{"formula": "Ba5In", "sg": "P4/mmm", "case": "biaxially strained by -2.4% in the (100) plane", "xc": "MACE-MPA-0 (machine-learned potential)", "lowest optical phonon at the zone centre (negative if imaginary) [cm⁻¹]": 26.20}
{"formula": "IrNi5", "sg": "Cmmm", "case": "biaxially strained by -1.5% in the (010) plane", "xc": "GGA-PBEsol", "volume [Å³ per atom]": 11}
{"formula": "RuIn3", "sg": "P42/mnm", "case": "+2% biaxial strain in the (110) plane, other dimensions held", "xc": "PET-OMAD-S+D3(BJ) (machine-learned potential)", "lowest optical phonon at the zone centre (negative if imaginary) [cm⁻¹]": 49.74}
{"formula": "Fr2MoOCl5", "sg": "I4mm", "xc": "HSE06 hybrid DFT", "net magnetic moment [μB per atom]": 0.1}
{"formula": "Ca2Hf3O8", "sg": "C2/m", "xc": "HSE06 hybrid DFT", "calculated smallest direct gap [eV]": 5.989}
{"formula": "Sc2SeS", "sg": "R-3m", "xc": "MS-PBEl", "calculated band gap [eV]": 0.0}
{"formula": "NaInAs2O7", "sg": "C2", "xc": "WC", "formation energy [eV per atom]": -1.4}
{"formula": "KZn2BO3Cl2", "sg": "R32", "case": "+1.5% biaxial strain in the (0001) plane, other dimensions held", "xc": "GGA-PBEsol", "lowest optical phonon at the zone centre (negative if imaginary) [cm⁻¹]": 47.00}
{"formula": "rhombohedral tungsten(IV) sulfide", "xc": "HSE06+D3", "volume [Å³ per atom]": 18, "experiment": "volume 17.74 Å³/atom (diffraction)"}
{"formula": "CaTiNi2", "sg": "P4/mmm", "xc": "HSE06 hybrid DFT", "density of states within about 0.2 eV of the Fermi level [states/eV per atom]": 0.508, "mean Fermi velocity [10⁵ m/s]": 3.849}
{"formula": "Hf2TiRh", "sg": "P4/mmm", "xc": "DFT-LDA", "volume [Å³ per atom]": 17}
{"formula": "HfNbV4", "sg": "F-43m", "xc": "r²SCAN+D3(BJ)-ATM", "density of states within about 0.2 eV of the Fermi level [states/eV per atom]": 1.859}
{"formula": "Ag2Al", "sg": "Fm-3m", "xc": "r2SCAN meta-GGA", "density of states within about 0.2 eV of the Fermi level [states/eV per atom]": 0.378, "mean Fermi velocity [10⁵ m/s]": 12.30, "shear modulus (Hill average) [GPa]": 12.09, "Young's modulus (Hill average) [GPa]": 34.56, "elastic constant C11 [GPa]": 94.67, "elastic constant C12 [GPa]": 75.37}
{"formula": "Mg3NSb", "sg": "Pm-3m", "xc": "GAM", "remark": "doubtful: the gap is so narrow that the bands may be crossed or inverted", "calculated band gap [eV]": 0.1, "experiment": "Mg3NSb (Pm-3m): smallest direct gap 1.3 eV (film, 295 K, optical absorption onset)"}
{"formula": "Pd2AuCu", "sg": "P4/mmm", "xc": "GGA-PBEsol", "density of states within about 0.2 eV of the Fermi level [states/eV per atom]": 0.750, "mean Fermi velocity [10⁵ m/s]": 4.216, "Drude plasma energy (mean over directions) [eV]": 6.397, "Drude plasma energy (in the basal plane) [eV]": 6.645, "Drude plasma energy (along c) [eV]": 5.870, "resistivity times mean free path, ρλ (mean over directions) [10⁻¹⁶ Ω m²]": 8.845}
{"formula": "ZrRh2Li", "sg": "P4/mmm", "xc": "HSE12s", "volume [Å³ per atom]": 15}